{"formula": "orthorhombic Zn3Ti2O7", "sg": "Cmc21, No. 36", "xc": "HSE06 hybrid DFT", "computed least direct gap [eV]": 4.27}
{"formula": "orthorhombic CaRh2O4", "sg": "Pnma, No. 62", "xc": "HSE06 hybrid DFT", "computed least direct gap [eV]": 2.80}
{"formula": "monoclinic Si(SO4)2", "sg": "C2/c, No. 15", "xc": "r2SCAN+rVV10", "computed least direct gap [eV]": 6.67}
{"formula": "orthorhombic BaHoAgSe3", "sg": "Cmcm, No. 63", "xc": "HSE06 hybrid DFT", "remark": "4f levels left out", "computed least direct gap [eV]": 2.35, "computed band gap with spin-orbit coupling [eV]": 1.93}
{"formula": "trigonal ScAl2CON", "sg": "P3m1, No. 156", "xc": "HSE06 hybrid DFT", "computed least direct gap [eV]": 3.69}
{"formula": "monoclinic MgBe2Te3", "sg": "Cc, No. 9", "xc": "r2SCANh", "computed least direct gap [eV]": 3.27, "computed band gap with spin-orbit coupling [eV]": 2.66, "density [g/cm³]": 4.54, "energy above competing phases [meV/atom]": 46}
{"formula": "tetragonal ZnBeTe2", "sg": "P-4m2, No. 115", "xc": "HSE06 hybrid DFT", "computed least direct gap [eV]": 2.79, "computed band gap with spin-orbit coupling [eV]": 2.22}
{"formula": "chalcopyrite CuBS2", "expt.": "optical gap 3.61 eV (at an unstated temperature, by diffuse reflectance, on a powder)", "xc": "HSE06 hybrid DFT", "computed least direct gap [eV]": 2.74}
{"formula": "rhombohedral Bi2Se2S", "sg": "R-3m, No. 166", "xc": "HSE06+D3", "computed least direct gap [eV]": 0.55, "density [g/cm³]": 7.67, "energy above competing phases [meV/atom]": 1}
{"formula": "orthorhombic Ag2FeSiS4", "sg": "Pmn21, No. 31", "xc": "HSE06 hybrid DFT", "computed least direct gap [eV]": 2.97}
{"formula": "orthorhombic DyMoB4", "sg": "Pbam, No. 55", "xc": "HSE06 hybrid DFT", "remark": "4f levels left out", "computed least direct gap [eV]": 0.60}
{"formula": "SrCaYRuO6", "sg": "Pc", "xc": "HSE06 hybrid DFT", "computed least direct gap [eV]": 2.66}
{"formula": "Cd3ZnSe4", "sg": "I-42m", "xc": "HSE06 hybrid DFT", "computed least direct gap [eV]": 1.65, "computed band gap with spin-orbit coupling [eV]": 1.52}
{"formula": "rhombohedral ordered Mg0.5Hg0.5O", "sg": "R-3m, No. 166", "xc": "HSE06 hybrid DFT", "computed least direct gap [eV]": 1.93, "density [g/cm³]": 9.09, "energy above competing phases [meV/atom]": 204}
{"formula": "olivine-type MgAl2S4", "expt.": "optical gap 4.33 eV (at 13 K, by optical absorption, on a single crystal)", "xc": "HSE06 hybrid DFT", "computed least direct gap [eV]": 4.07}
{"formula": "orthorhombic NaCuSe2", "sg": "Pnnm, No. 58", "xc": "HSE06 hybrid DFT", "computed least direct gap [eV]": 1.47}
{"formula": "brownmillerite Sr2In2O5", "sg": "Ima2, No. 46", "xc": "HSEsol", "computed least direct gap [eV]": 2.32, "density [g/cm³]": 5.92, "energy above competing phases [meV/atom]": 43}
{"formula": "orthorhombic BaSrMgP2", "sg": "Cmc21, No. 36", "xc": "HSE06 hybrid DFT", "computed least direct gap [eV]": 2.01}
{"formula": "orthorhombic NiFeO(PO4)", "sg": "Pnma, No. 62", "xc": "r2SCAN+U", "computed least direct gap [eV]": 2.51}
{"formula": "orthorhombic KGe3As3", "sg": "Pnma, No. 62", "xc": "HSE06 hybrid DFT", "computed least direct gap [eV]": 1.30}
{"formula": "tetragonal ordered Mg0.5Zn0.5SiP2", "sg": "I-4, No. 82", "xc": "HSEsol", "computed least direct gap [eV]": 1.89, "density [g/cm³]": 2.86, "energy above competing phases [meV/atom]": 16}
{"formula": "monoclinic Lu2ZrO5", "sg": "C2/c, No. 15", "xc": "r2SCAN meta-GGA", "computed least direct gap [eV]": 4.70}
{"formula": "spinel ZnGa2O4", "xc": "HSE06 hybrid DFT", "computed least direct gap [eV]": 4.61}
{"formula": "Mg3MnO4", "sg": "R-3m", "xc": "r2SCAN+U", "computed least direct gap [eV]": 3.40}